| Crystal | Symmetry | System | Method | Remark | Calculated band gap [eV] | expt. |
|---|---|---|---|---|---|---|
| tantalum (Ta) | - | (110)-oriented film, thickness ≈ 14 Å | rSCAN | - | 0.00 | - |
| wurtzite ZnTe | P63mc | - | PBE | - | 1.33 | ZnTe (P63mc): band gap 2.3 eV (nanostructure, micro-photoluminescence of single nanowires at room temperature) |
| orthorhombic calcium selenite (CaSeO3) | #62 | - | HSE06@PBE | - | 5.58 | - |
| rhombohedral ordered InP0.5As0.5 | #160 | - | HSE06 | - | 0.77 | - |
| monoclinic ordered Sn0.25Ge0.75O2 | #3 | - | HSE06 | - | 3.50 | - |
| trigonal In2 N1 P1 | #156 | (11-20) face, 7.8 Å slab | HSE06 | - | 1.20 | - |
| Ga2AlP2As | Cm | (010) surface, 7.8 Å film | PBEsol | - | 1.09 | - |
| rhombohedral Al1 Ga1 O3 | #148 | (10-11) face, 8.1 Å slab | PBEsol | - | 2.76 | Al1 Ga1 O3 (alloy, R-3c): band gap 6.45 eV (film, XPS energy-loss onset) |
| zinc-blende HgSe | F-43m | (110) surface, 13.0 Å film | r2SCAN | - | 0.52 | bulk HgSe (F-43m): band gap 0.0 eV (zero-gap material) |
| rock-salt tantalum carbide | - | (001) face, 11.2 Å slab | r2SCAN | - | 0.00 | - |
| orthorhombic Al1 Ga1 In1 P3 | #44 | (010) face, 5.9 Å slab | HSE06@PBE | - | 1.02 | - |
| orthorhombic Al12 Mo1 Ta2 W1 | #47 | - | PBE | - | 0.00 | - |
| triclinic Mo3 S4 Se2 | #1 | - | GW (G0W0 from PBE) | - | 1.08 | - |
| phenacite-type germanium nitride | - | (0001) face, 7.7 Å slab | HSE06 | - | 1.98 | - |
| rhombohedral yttrium cobaltite (YCoO3) | #167 | (11-20) face, 5.3 Å slab | PBE | doubtful: the gap is so narrow that the bands may be crossed or inverted | 0.09 | - |
| B20 ruthenium monosilicide | - | - | WC | - | 0.23 | band gap 0.26 eV (electrical transport) |
| In2AlAs3 | Cm | - | LDA | - | 0.17 | - |
| Ta3NbC4 | C2/m | - | PBEsol | - | 0.00 | - |
| sulvanite-type copper vanadium selenide | - | - | r2SCAN | - | 0.97 | - |
| orthorhombic titanium monosilicide (TiSi) | #65 | (010) face, 8.2 Å slab | r2SCAN | - | 0.00 | bulk TiSi (Pnma): band gap 0 eV (metallic, no gap) |
| tetragonal O8 Si1 Sn1 Zr2 | #119 | - | HSE06@PBE | - | 5.19 | - |
| Cd5Se2Te3 | I-4m2 | (100) surface, 9.0 Å film | PBEsol | - | 1.25 | bulk CdSe0.4Te0.6 (alloy): band gap 1.32 eV (minimum of gap versus composition) |
| orthorhombic O4 Ru1 W1 | #65 | (100) face, 10.1 Å slab | PBEsol | - | 0.00 | - |
| rhombohedral Ga2 In2 P1 Sb3 | #160 | - | HSE06 | - | 0.00 | - |